First-principles data

| Crystal | Symmetry | Case | experiment | Method | Result |
|---|---|---|---|---|---|
| Zr8N9 | Cmcm | - | - | DFT (r2SCAN) | net magnetic moment 0.00 μB/atom |
| Ra2Ba3AuSb3 | P63/mcm | - | - | DFT (r2SCAN) | volume 41.0 Å³/atom |
| Rh7IrAl8(113) surface | P4/mmm | - | - | DFT (r2SCAN) | surface energy 2.18 J/m2 |
| ScAlTiO5 | P4/nmm | - | - | DFT (r2SCAN) | density 3.48 g/cm³; energy above competing phases 263 meV/atom; cohesive energy 6.54 eV/atom |
| Y2TaPdS6 | P-1 | - | - | r2SCAN+rVV10 | density 4.90 g/cm³; energy above competing phases 107 meV/atom; cohesive energy 5.56 eV/atom; states at Fermi level 0.47 per eV per atom |
| Cu3VS3 | Imm2 | - | - | r2SCAN+rVV10 | volume 16.6 Å³/atom |
| CuInGe2P4 | P-42c | - | - | r2SCAN+rVV10 | volume 20.5 Å³/atom |
| PtIr2O6 | P21/c | - | - | DFT (r2SCAN) | formation energy -0.83 eV/atom |
| SnVF4 | P21/c | - | - | r2SCAN+U+rVV10 | density 4.73 g/cm³; energy above competing phases 29 meV/atom |
| CaFeO2 | P21/m | - | - | r2SCAN+U | shear modulus 69 GPa; Young's modulus 175 GPa |
| Sc3TiMnP5 | P63/mmc | - | - | r2SCAN+rVV10 | theoretical band gap 0.00 eV |
| BaCrSb | P4/nmm | - | - | hybrid DFT (HSE06) | theoretical band gap 0.14 eV |
| Ti4V4N7 | I4/mmm | - | - | DFT (r2SCAN) | net magnetic moment 0.00 μB/atom |
| CuAlO2 | Pna21 | - | - | DFT (r2SCAN) | net magnetic moment 0.00 μB/atom |
| Ba4CaGe | P21/m | - | - | DFT (r2SCAN) | density 3.66 g/cm³; cohesive energy 2.72 eV/atom; states at Fermi level 0.57 per eV per atom |
| silver(I) selenite | P21/c | non-spin-polarized | Ag2SeO3 (P21/c): volume = 14.53 Å³/atom (diffraction) | r2SCAN+rVV10 | volume 14.2 Å³/atom |